Calculations on Fe3Au8 in C2/m with r²SCAN yield a polycrystalline P-wave velocity of 3.491 km s⁻¹, a transverse wave speed cT in a polycrystalline solid of 1.409 km s⁻¹ and a Debye temperature from elastic wave velocities of 187.2 K.
With PET-OMat-S (machine-learned potential), we obtain for NbPt3 in Pm-3m a polycrystalline P-wave velocity of 4.477 km s⁻¹, a transverse wave speed cT in a polycrystalline solid of 2.122 km s⁻¹ and a Debye temperature from elastic wave velocities of 282.0 K.
Calculations on CrRh in R-3m with r²SCAN (remark: not the ground state; doubtful) yield a polycrystalline P-wave velocity of 6.774 km s⁻¹, a transverse wave speed cT in a polycrystalline solid of 3.650 km s⁻¹ and a Debye temperature from elastic wave velocities of 520.6 K.
Calculations on HfMnCoSn in F-43m with PET-OMat-S (machine-learned potential) yield a polycrystalline P-wave velocity of 5.089 km s⁻¹, a transverse wave speed cT in a polycrystalline solid of 2.870 km s⁻¹ and a Debye temperature from elastic wave velocities of 384.1 K.
With r²SCAN, we obtain for ordered AlSb0.6As0.4 in C2 a polycrystalline P-wave velocity of 5.265 km s⁻¹, a transverse wave speed cT in a polycrystalline solid of 3.019 km s⁻¹ and a Debye temperature from elastic wave velocities of 334.1 K.
With SevenNet-0 (machine-learned potential), we obtain for B2 CoAl a polycrystalline P-wave velocity of 6.910 km s⁻¹, a transverse wave speed cT in a polycrystalline solid of 3.495 km s⁻¹ and a Debye temperature from elastic wave velocities of 514.8 K. Experiment gives it a Debye temperature of 630 K (calorimetric, adiabatic low-temperature calorimetry).
Calculations on K2NaNF6 in Fm-3m with SevenNet-0 (machine-learned potential) yield a polycrystalline P-wave velocity of 5.692 km s⁻¹, a transverse wave speed cT in a polycrystalline solid of 3.191 km s⁻¹ and a Debye temperature from elastic wave velocities of 441.3 K.
Calculations on Ir3GaC in Pm-3m with MACE-MPA-0 (machine-learned potential) yield a polycrystalline P-wave velocity of 4.309 km s⁻¹, a transverse wave speed cT in a polycrystalline solid of 1.888 km s⁻¹ and a Debye temperature from elastic wave velocities of 267.1 K.
Calculations on ordered Sn0.5Si0.5O2 in F-43m with rigid-ion Morse (force field) yield a polycrystalline P-wave velocity of 7.048 km s⁻¹, a transverse wave speed cT in a polycrystalline solid of 3.004 km s⁻¹ and a Debye temperature from elastic wave velocities of 357.9 K.
Calculations on L12 AgCu3 in Pm-3m with GGA-PBEsol yield a polycrystalline P-wave velocity of 4.757 km s⁻¹, a transverse wave speed cT in a polycrystalline solid of 2.294 km s⁻¹ and a Debye temperature from elastic wave velocities of 329.0 K.
Calculations on Sr2ZrPdO6 in Fm-3m with MACE-MPA-0 (machine-learned potential) yield a polycrystalline P-wave velocity of 6.262 km s⁻¹, a transverse wave speed cT in a polycrystalline solid of 3.370 km s⁻¹ and a Debye temperature from elastic wave velocities of 469.8 K.
Calculations on HfPtMn in I4mm with GGA-PBEsol yield a polycrystalline P-wave velocity of 4.111 km s⁻¹, a transverse wave speed cT in a polycrystalline solid of 2.074 km s⁻¹ and a Debye temperature from elastic wave velocities of 273.6 K.
Calculations on Sc6AlGaO in P4/nmm with GGA-PBEsol yield a polycrystalline P-wave velocity of 6.328 km s⁻¹, a transverse wave speed cT in a polycrystalline solid of 3.659 km s⁻¹ and a Debye temperature from elastic wave velocities of 458.8 K.
Calculations on VRuCoIn in P4mm with GGA-PBEsol yield a polycrystalline P-wave velocity of 5.515 km s⁻¹, a transverse wave speed cT in a polycrystalline solid of 2.807 km s⁻¹ and a Debye temperature from elastic wave velocities of 388.8 K.
With AM05+U, we obtain for half-Heusler ScNiSb a polycrystalline P-wave velocity of 5.453 km s⁻¹, a transverse wave speed cT in a polycrystalline solid of 3.164 km s⁻¹ and a Debye temperature from elastic wave velocities of 400.2 K.
Calculations on TaNi7 in Fm-3m with SevenNet-0 (machine-learned potential) yield a polycrystalline P-wave velocity of 5.240 km s⁻¹, a transverse wave speed cT in a polycrystalline solid of 2.369 km s⁻¹ and a Debye temperature from elastic wave velocities of 350.8 K.
With SevenNet-l3i5 (machine-learned potential), we obtain for Rb4MoS4 in P-43m a polycrystalline P-wave velocity of 2.050 km s⁻¹, a transverse wave speed cT in a polycrystalline solid of 1.036 km s⁻¹ and a Debye temperature from elastic wave velocities of 105.7 K.
With SOGGA11, we obtain for Zr2N2Te in Immm a polycrystalline P-wave velocity of 5.379 km s⁻¹, a transverse wave speed cT in a polycrystalline solid of 2.655 km s⁻¹ and a Debye temperature from elastic wave velocities of 330.2 K.
With GGA-PBEsol, we obtain for SrAg4Sn in F-43m a polycrystalline P-wave velocity of 3.761 km s⁻¹, a transverse wave speed cT in a polycrystalline solid of 1.968 km s⁻¹ and a Debye temperature from elastic wave velocities of 238.8 K.
Calculations on KVN2 in Fd-3m with PET-OMat-S+D3(BJ) (machine-learned potential) yield a polycrystalline P-wave velocity of 7.277 km s⁻¹, a transverse wave speed cT in a polycrystalline solid of 3.263 km s⁻¹ and a Debye temperature from elastic wave velocities of 421.9 K.
Calculations on KOsO3 in Pm-3m with PET-OMat-S (machine-learned potential) yield a polycrystalline P-wave velocity of 6.367 km s⁻¹, a transverse wave speed cT in a polycrystalline solid of 3.527 km s⁻¹ and a Debye temperature from elastic wave velocities of 509.2 K.
With GGA-PBEsol, we obtain for Co2Pt2Ni3 in C2/m a polycrystalline P-wave velocity of 5.338 km s⁻¹, a transverse wave speed cT in a polycrystalline solid of 2.818 km s⁻¹ and a Debye temperature from elastic wave velocities of 411.2 K.
Calculations on Cr3Fe in Pm-3n with PET-OMat-S (machine-learned potential) yield a polycrystalline P-wave velocity of 6.887 km s⁻¹, a transverse wave speed cT in a polycrystalline solid of 3.737 km s⁻¹ and a Debye temperature from elastic wave velocities of 553.1 K.
Calculations on SrPtPb in P2_13 with PET-OMat-S (machine-learned potential) yield a polycrystalline P-wave velocity of 2.608 km s⁻¹, a transverse wave speed cT in a polycrystalline solid of 1.258 km s⁻¹ and a Debye temperature from elastic wave velocities of 134.6 K.